{"compound": "hexagonal lutetium", "space_group": "P63/mmc", "system": "-1.5% uniaxial strain along [0001]", "method": "DFT-PBE", "V/N [Å3/atom]": 28.8, "observed": "unstrained Lu (P63/mmc): volume 29.50 Å³/atom (diffraction)"}
{"compound": "monoclinic TaVO5", "space_group": "P2/m", "method": "MS2", "V/N [Å3/atom]": 11.2, "observed": "TaVO5 (Pnma): volume 16.19 Å³/atom (diffraction)"}
{"compound": "hexagonal ordered VS1.5Se0.5", "space_group": "P-6m2", "method": "PBE+D3(BJ)", "V/N [Å3/atom]": 17.1}
{"compound": "In2AlGaO6", "space_group": "R3", "method": "SevenNet-0 (machine-learned potential)", "V/N [Å3/atom]": 11.1}
{"compound": "AlB2N3", "space_group": "C2/m", "method": "DFT (LDA)", "V/N [Å3/atom]": 9.7}
{"compound": "fluorite CdF2", "space_group": "Fm-3m", "system": "-4.5% uniaxial strain along [110]", "method": "vdW-DF-C09", "V/N [Å3/atom]": 13.1, "observed": "unstrained CdF2 (Fm-3m): volume 13.03 Å³/atom (diffraction)"}
{"compound": "tetragonal Pb2TiTaO6", "space_group": "P4/mmm", "method": "DFT-PBEsol", "V/N [Å3/atom]": 12.7}
{"compound": "defect chalcopyrite cadmium thiogallate", "method": "DFT-PBEsol", "V/N [Å3/atom]": 22.4, "observed": "volume 22.37 Å³/atom (diffraction)"}
{"compound": "hcp Mg", "space_group": "P63/mmc", "system": "at 6 GPa", "method": "MEAM (force field)", "V/N [Å3/atom]": 20.5, "observed": "Mg (P63/mmc) at ambient pressure: volume 23.79 Å³/atom (diffraction)"}
{"compound": "monoclinic Ti2NbCo4Al5", "space_group": "Pm", "system": "-2.25% biaxial strain in the (100) plane", "method": "DFT-PBEsol", "V/N [Å3/atom]": 13.1}
{"compound": "trigonal SnSi2C3", "space_group": "P3m1", "method": "PET-OMAD-S+D3(BJ) (machine-learned potential)", "V/N [Å3/atom]": 11.9}
{"compound": "orthorhombic LiScSTe", "space_group": "Pmm2", "system": "-2% biaxial strain in the (001) plane", "method": "DFT-PBE", "V/N [Å3/atom]": 22.2}